Calculated properties

In experiments on unstrained Co3Ta (Pm-3m), the volume is 12.36 Å³/atom (diffraction). We ran r2SCAN on L12 Co3Ta (-3% [111] uniaxial strain) and found that its volume per atom is 11.5 A^3/atom. We ran rVV10 on C14H4Te12 (space group P-1) and found that its volume per atom is 21.0 A^3/atom. We ran rev-vdW-DF2 on VWTa2S8 (space group P3m1, No. 156) and found that its volume per atom is 18.6 A^3/atom. When C2CuN2Se2 (space group C2/m, No. 12) is calculated with r2SCAN+D3(BJ)-ATM, the volume per atom is 17.9 A^3/atom. We ran LDA on InSrN (space group P4/nmm, No. 129) and found that its volume per atom is 19.7 A^3/atom. When Ga4Ba3Ge2 (space group C2/m, No. 12) (-0.75% (001) biaxial strain) is calculated with PBEsol, the volume per atom is 27.2 A^3/atom. When Zn2CuRu (space group P4/mmm, No. 123) is calculated with PET-OMAD-S (machine-learned potential), the volume per atom is 12.7 A^3/atom. When InGa7Se5S3 (space group P3m1) (at 3 GPa) is calculated with rev-vdW-DF2, the volume per atom is 22.5 A^3/atom. Measurements on BaNaP (P-62m) find a volume of 28.37 Å³/atom (diffraction). When BaNaP (space group F-43m, No. 216) is calculated with HSE06, the volume per atom is 32.5 A^3/atom. We ran HSE06 on Sn3Ag2SiAs6 (space group P1, No. 1) and found that its volume per atom is 26.2 A^3/atom. When BiMg6SbN (space group F-43m, No. 216) is calculated with PBEsol, the volume per atom is 19.8 A^3/atom. We ran PET-OMat-S (machine-learned potential) on Cr6AlSi (space group P4/mmm) and found that its volume per atom is 12.5 A^3/atom. When Hf2Nb3N4 (space group P-3m1) is calculated with PET-OMat-S (machine-learned potential), the volume per atom is 12.3 A^3/atom. We ran HSE06 on Mo3CrC2N2 (space group P3m1, No. 156) and found that its volume per atom is 9.4 A^3/atom. When Ca2H3Br (space group P-3m1, No. 164) is calculated with LDA, the volume per atom is 13.8 A^3/atom. When AgMgBa (space group P4/nmm, No. 129) is calculated with mBEEF, the volume per atom is 32.3 A^3/atom. We ran PBEsol on Al6Co6Ti (space group Immm, No. 71) and found that its volume per atom is 12.5 A^3/atom. We ran r2SCAN on CuMg7O8 (space group R-3m, No. 166) and found that its volume per atom is 9.3 A^3/atom. When Sc5Ge3 (space group P6_3/mcm, No. 193) (+2.4% [1-100] uniaxial strain) is calculated with HSE06, the volume per atom is 20.4 A^3/atom. When TiNb4 (space group C2/m) (-0.8% uniaxial strain along [100]) is calculated with r2SCAN+rVV10, the volume per atom is 17.6 A^3/atom. We ran BEEF-vdW on Y2TeS (space group R3m) and found that its volume per atom is 25.2 A^3/atom. We ran PBEsol on Sc3As2Se (space group P-3m1) and found that its volume per atom is 19.8 A^3/atom. When AlIn4As5 (space group Cm, No. 8) (-1.5% (100) biaxial strain) is calculated with r2SCAN, the volume per atom is 26.7 A^3/atom. We ran PET-OMat-S (machine-learned potential) on Co3Ir3Mo2 (space group P-6m2, No. 187) and found that its volume per atom is 13.3 A^3/atom. When InCeOSe2 (space group P4/nmm, No. 129) is calculated with PBEsol, the volume per atom is 21.0 A^3/atom. We ran PBEsol on SnGaTi4 (space group P-6m2, No. 187) (+1% (0001) biaxial strain) and found that its volume per atom is 16.9 A^3/atom. We ran r2SCAN on VSiO2 (space group R-3m, No. 166) and found that its volume per atom is 9.6 A^3/atom. We ran rev-vdW-DF2 on Nb2MoTe6 (space group C2/m) and found that its volume per atom is 26.5 A^3/atom. We ran PET-OMat-S (machine-learned potential) on Cr3HfC2N2 (space group C2/m, No. 12) and found that its volume per atom is 9.5 A^3/atom. We ran revTPSS on Si4Ge3Sn (space group Pmm2, No. 25) (+4.5% (010) biaxial strain) and found that its volume per atom is 24.6 A^3/atom. We ran PBEsol on Fe3WSi2 (space group P4/mmm, No. 123) (pressurized to 12 GPa) and found that its volume per atom is 10.7 A^3/atom. We ran MACE-MPA-0 (machine-learned potential) on Gd2Rh3Al (space group R-3m) (at 5 GPa) and found that its volume per atom is 17.8 A^3/atom.